Task: estimate the HSE06 result for C2Mg2Sc3Sn2Ti (space group No. 69).
Answer: formation enthalpy -0.6 eV/atom

Task: estimate the HSE06 result for F6LiRhSr (space group No. 149) (remark: doubtful).
Answer: effective mass of electrons 5.69 mₑ

Task: estimate the PBEsol result for AgTa3 (space group No. 223).
Answer: bulk modulus K 201 GPa

Task: estimate the GW (G0W0 from r2SCAN) result for gallium(III) chloride (space group No. 2) (under 3 GPa).
Answer: computed bandgap 6.5 eV

Q: What does Stillinger-Weber (force field) give for HgZnCdSe3 (space group Cc) (+2% uniaxial strain along [010], other dimensions held)?
A: The lowest q = 0 optical phonon frequency ν_opt (minus sign if imaginary) is 59.76 cm-1.

Q: What does r²SCAN give for C2Ge2Mn3V (space group No. 156)?
A: The mass density is 7.057 g/cm^3, the ⟨dNN⟩ is 2.145 Å, the lattice parameter a is 2.981 Å, the length of lattice vector c is 11.78 Å and the ⟨dNN⟩ (Ge site, 12-fold coordination) is 2.776 Å.

Q: What does mTASK give for K2CaZn2Te4 (space group C2/m)?
A: The computed direct band gap is 2.502 eV.

Q: What does PBEsol give for ReV3 (space group No. 225)?
A: The electrical resistivity at 300 K is 8 μΩ cm.

Q: What does PBEsol give for ZnTl2 (space group I4/mcm)?
A: The lowest q = 0 optical phonon frequency ν_opt (minus sign if imaginary) is 37.53 cm-1.

Task: estimate the mBEEF result for Cd2SeTe (space group No. 160).
Answer: formation enthalpy -0.6 eV/atom

Task: estimate the rVV10 result for As2S6Ti (space group No. 146) (under biaxial strain of +1.5% in the (0001) plane).
Answer: volume per atom 25 Å³ per atom

Q: What does rVV10 give for tin monotelluride (space group No. 62) ((100) plane strained biaxially by -3%, remaining dimensions unchanged) (remark: without LO-TO splitting)?
A: The top zone-centre optical mode is 124 cm-1.

Task: estimate the vdW-DF2 result for Pb2SnSSe2 (space group P-3m1) (+1% biaxial strain in the (10-10) plane).
Answer: elastic strain energy 1.524 meV atom⁻¹ and mean in-plane normal stress in the tension-positive convention 0.777 GPa

Q: What does PBEsol give for AgKO2 (space group No. 15) ((001) plane strained biaxially by +1.5%, remaining dimensions unchanged)?
A: The elastic strain energy is 1.470 meV atom⁻¹ and the mean in-plane normal stress in the tension-positive convention is 0.771 GPa.

Q: What does HSE06 give for magnesium thiogallate (space group No. 111)?
A: The volume per atom is 22 Å³ per atom.
Experimentally, MgGa2S4 (C2/c) has a volume of 20.81 Å³/atom (diffraction).

Q: What does r2SCAN+SOC give for InCdBiBr4Cl2 (space group C2)?
A: The hole effective mass (harmonic mean over directions) is 0.740 mₑ and the formation energy referenced to the P312 phases of InCdBiCl6 and InCdBiBr6 is 0.129 meV atom⁻¹.

Task: estimate the EAM (force field) result for AgCu (space group No. 51).
Answer: shear modulus (VRH average) 28.54 GPa, polycrystalline Young's modulus (Hill) 79.04 GPa, Poisson's ratio (Hill) 0.385, polycrystalline P-wave velocity 3.992 km s⁻¹, polycrystalline transverse sound velocity 1.729 km s⁻¹ and Debye temperature from elastic constants 236.3 K

Task: estimate the BLYP result for Bi2CsIn5 (space group No. 156) (remark: doubtful).
Answer: near-Fermi-level density of states (DOS, window half-width ≈ 0.2 eV) 0.558 states/eV per atom

Task: estimate the r²SCAN result for Ag2YZn2 (space group No. 139) (under biaxial strain of +1.2% in the (110) plane).
Answer: lattice parameter a 4.106 Å, length of lattice vector c 11.55 Å, mass density 7.428 g/cm^3, ⟨dNN⟩ 2.660 Å, min. Ag–1NN distance 2.643 Å and maximum first-shell bond length around silver 2.934 Å

Q: What does PBEsol give for ClIIn2 (space group No. 12)?
A: The polycrystalline transverse sound velocity is 1.237 km s⁻¹ and the Debye temperature from elastic constants is 123.4 K.

Q: What does PET-OMat-S (machine-learned potential) give for PSn2Ti3Zr3 (space group No. 189) (remark: without LO-TO splitting)?
A: The top zone-centre optical mode is 400 cm-1.

Q: What does GW (G0W0 from HSE06) give for rhombohedral potassium niobium oxide (space group No. 160) (under biaxial strain of -2% in the (11-20) plane)?
A: The computed direct band gap is 4.658 eV.

Task: estimate the HSE06 result for La2Ni3Ge (space group P-6m2) (+1% biaxial strain in the (0001) plane).
Answer: near-Fermi-level density of states (DOS, window half-width ≈ 0.2 eV) 0.434 states/eV per atom, elastic strain energy 2.687 meV atom⁻¹ and mean in-plane normal stress in the tension-positive convention 1.835 GPa

Task: estimate the PBEsol result for ScCdPt4 (space group F-43m).
Answer: formation enthalpy -0.7 eV/atom